C2H7N5O4 (P21/c): calculated and measured properties

Volume: calculated: r²SCAN+rVV10 8.56 Å³/atom | expt.: 9.01 Å³/atom (100 K, diffraction)